* ordered Cd0.5Zn0.5Se [P3m1]: Stillinger-Weber (force field) E − E(P-4m2) 5.67 meV per atom
* Cd7Si [P4/mmm]: DFT-PBE formation energy 0.14 eV/atom
* CCaN2 [R-3m], (0001) plane strained biaxially by -0.5%: DFT-PBEsol conduction-band effective mass 0.60 m_0
* VMoCl6 [P-31m]: optB88-vdW total magnetic moment per atom 0.46 μ_B/atom
* KInP2S7 [C2]: DFT-r2SCAN calculated energy band gap 2.50 eV
* LiLaI4 [Pmc21]: DFT (LDA) average volume per atom 35.7 A^3/atom
* Fe2NaO3 [P-3m1], +1.5% axial strain in the [1-100] direction: DFT-PBE (remark: not the ground state) total magnetic moment per atom 1.50 μ_B/atom
* AgCs2F6Rb [Fm-3m]: DFT-PBEsol formation energy -2.09 eV/atom
* Se2Ti [P4_2/nmc]: DFT-PBEsol average volume per atom 20.6 A^3/atom [measured: Se2Ti (P-3m1): volume 21.60 Å³/atom (diffraction)]
* LaScSi [I4/mmm]: DFT-PBEsol formation energy -0.64 eV/atom
* CaF4Hg [Cmmm]: DFT-PBE (remark: doubtful) reciprocal of the direction-averaged inverse hole effective mass 2.346 m_0
* ordered Mg0.5Zn0.5SnO3 [R3]: TASK reciprocal of the direction-averaged inverse hole effective mass 2.160 m_0
* B2Gd2HfRh5 [P4/mbm]: PBE+U total magnetic moment per atom 1.41 μ_B/atom
* Ti4Si3Ge [P2/m], +1.5% uniaxial strain along [100], other dimensions held: PET-MAD-S 1.6 (machine-learned potential) total energy per atom referenced to zero strain 1.634 meV per atom, σ (uniaxial, tension positive) 2.286 GPa
* Cd5HgSTe5 [Cm]: PET-OMat-S (machine-learned potential) formation energy -0.42 eV/atom
* CuNi4FeS8 [F-43m], +2% uniaxial strain along [111]: DFT-PBEsol average volume per atom 14.6 A^3/atom
* cementite (CFe3): DFT-PBE average volume per atom 9.6 A^3/atom [measured: volume 9.67 Å³/atom (140 K, diffraction)]
* AlAuCdSc [F-43m]: DFT-PBEsol formation energy -0.42 eV/atom
* AsLiMg [Pnma]: PBE+D3(BJ) (remark: doubtful; without LO-TO splitting) highest Γ-point phonon frequency 430 cm-1
* rhombohedral Sb [R-3m], (0001) plane strained biaxially by -2.4%: PBE+D3 min. optical phonon freq. at Γ (imag. as negative) 116.7 cm-1
* RbMn2O3 [R-3m]: PBE+U lattice parameter a 6.273 angstrom, unit-cell parameter c 19.34 angstrom
* Zn3HgS2Se2 [Pmm2]: Stillinger-Weber (force field) isotropic shear modulus μ (Hill approximation) 29.99 GPa, VRH-averaged elastic modulus E 79.51 GPa
* h-BN [P63/mmc], -1% biaxial strain in the (0001) plane: BLYP calculated minimum direct band gap 3.679 eV [measured: BN (hexagonal layered, P63/mmc): smallest direct gap 6.36 eV (film, 300 K, photocurrent excitation spectroscopy)]
* rock-salt NSc: optB86b-vdW density of states N(E) averaged over approximately E_F ± 0.2 eV 0.023 states/eV per atom, isotropic shear modulus μ (Hill approximation) 164.4 GPa, VRH-averaged elastic modulus E 390.9 GPa, elastic stiffness c11 422.5 GPa, elastic stiffness c12 103.3 GPa, elastic stiffness c44 167.6 GPa